formula & space group & functional & remark & highest phonon wavenumber at q = 0 (without LO–TO splitting) [cm-1] & experiment \\
\hline
NiIn2SnO6 & R3 & SevenNet-l3i5 (machine-learned potential) & without LO-TO splitting & 576 & - \\
VZnCd2Pb3 & C2/m & SevenNet-l3i5 (machine-learned potential) & not the ground state; without LO-TO splitting & 131 & - \\
GdC2 & C2/c & GGA-PBEsol & without LO-TO splitting & 1669 & - \\
hexagonal La2O3 & - & GGA-PBEsol & without LO-TO splitting & 439 & highest zone-centre phonon = 408 cm⁻¹ (single crystal, Raman spectroscopy) \\